DFT results

Rb₂PdI₆ (#87) / HSEsol / net magnetic moment 0.00 μB/atom
CuCo₂FeS₄ (#5) / r²SCANh / volume 18.5 Å³/atom
Ba₂OSe (#129), start: r²SCAN / G0W0@r²SCAN / least direct gap by G0W0 from r2SCAN 3.73 eV / excess of the least direct gap over the band gap by G0W0 from r2SCAN 0.04 eV
Ta₆C₃S (#166) / r²SCAN+rVV10 / calculated band gap 0.00 eV
Ir₃SbS₇ (#146) / r²SCAN+rVV10 / density 7.82 g/cm³ / cohesive energy 4.75 eV/atom
KBa₂Te₂ (#129) / r2SCAN meta-GGA (remark: the magnetic order is undecided) / largest atomic moment 0.01 μB / magnetisation 0.01 T / size of the spin polarisation at Fermi level 34 % / lead of parallel spins over the best other order 4 meV per magnetic atom
Th₂ZrS₆ (#189) / r2SCAN meta-GGA / formation energy -2.06 eV/atom
LaPd₂O₄ (#88) / DFT (PBE) / largest atomic moment 0.09 μB / magnetisation 0.05 T / size of the spin polarisation at Fermi level 15 % / lead of parallel spins over the best other order 2 meV per magnetic atom
ThTiGeO₆ (#8) / HSE06 hybrid DFT / calculated least direct gap 5.12 eV / density 6.59 g/cm³ / energy above competing phases 53 meV/atom
K₄HgBi₂ (#166) / DFT (PBE) / net magnetic moment 0.00 μB/atom
Ir₆Al₇Si₅ (#8), no spin / r2SCAN meta-GGA / formation energy -0.72 eV/atom
PCl₉ (#113) / r²SCAN+D4 / density 2.01 g/cm³ / energy above competing phases 4 meV/atom
RbMgBe₃F₉ (#146) / r2SCAN meta-GGA / net magnetic moment 0.00 μB/atom
CsTaTe₃ (#194) / DFT (PBE) / density 6.07 g/cm³ / energy above competing phases -34 meV/atom / cohesive energy 3.83 eV/atom / states at Fermi level 0.39 per eV per atom
NbMnSi (#189) / r2SCAN meta-GGA / volume 14.4 Å³/atom; vs measured: volume = 14.07 Å³/atom (diffraction)
Na₂MgSnSe₄ (#10) / r²SCAN+rVV10 / density 4.55 g/cm³ / energy above competing phases 3 meV/atom / cohesive energy 3.37 eV/atom
Mg₇Al₂O₁₀ (#2) / r²SCANh / calculated least direct gap 6.57 eV / density 3.64 g/cm³
LiInF₄ (#60) / the RPA on the volume (on PBEsol's orbitals) / volume by the RPA 11.57 Å³ per atom; vs measured: volume = 11.54 Å³/atom (diffraction)
Y₂Mg₄Ga₂Si (#26) / r2SCAN meta-GGA / formation energy -0.44 eV/atom
ReZn (#166) / r2SCAN meta-GGA / formation energy 0.06 eV/atom
Hf7Ge3O20 (C2) / r2SCAN meta-GGA / net magnetic moment 0.00 μB/atom
KIn(CN₂)₂ (#166) / r2SCAN meta-GGA / density 3.35 g/cm³ / energy above competing phases 3 meV/atom / cohesive energy 4.92 eV/atom
Co₂S₃ (#167) / DFT (PBE) / volume 14.0 Å³/atom
Rb₄V₂O₇ (#12) / r²SCAN+rVV10 / volume 18.7 Å³/atom
KInSiS₄ (#82) / r2SCAN meta-GGA / volume 29.0 Å³/atom
NaNiCo₂O₆ (#12) / r2SCAN meta-GGA (remark: the magnetic order is undecided) / largest atomic moment 0.43 μB / magnetisation 0.10 T / size of the spin polarisation at Fermi level 100 % / lead of parallel spins over the best other order 0.0 meV per magnetic atom
ordered Na₀.₅Li₀.₅GdO₂ (#13) / r2SCAN meta-GGA / bulk modulus 101 GPa
NiMn2VO6 (P1) / the learned potential PET-OMATPES, at its own relaxed structure and not DFT's / volume in a learned potential, at its own relaxed structure 9.92 Å³ per atom / formation energy in a learned potential, at its own relaxed structures -2.042 eV per atom / energy above rivals in a learned potential, at its own relaxed structures 33 meV per atom
AlMoCl₆ (#13), species: H2O / r²SCAN+rVV10 / energy given off on taking up H2O 1.09 eV per molecule / mass that the first step takes up as H2O 32.2 %
MAB phase Mn₂AlB₂, double counting: fixed, kelvin: 600 / PBEsol+DMFT at 600 K with a fixed double counting, paramagnetic / paramagnet's gap by DMFT 0.0 eV / mass enhancement by DMFT 2.1 / electronic heat capacity coefficient γ by DMFT, per formula unit 34.2 mJ/(mol K²) / paramagnet's largest lasting local moment along one axis by DMFT 0.8 μB / largest instantaneous local moment along one axis by DMFT 2.04 μB; vs measured: Mn2AlB2 (Cmmm): band gap = 0 eV (metallic, no gap)
MnNbBr₆ (#5) / r²SCAN+U+rVV10 / density 4.45 g/cm³ / energy above competing phases 37 meV/atom
Na₂TcO₃ (#12) / r²SCAN+rVV10 / density 4.76 g/cm³ / energy above competing phases -80 meV/atom / cohesive energy 4.76 eV/atom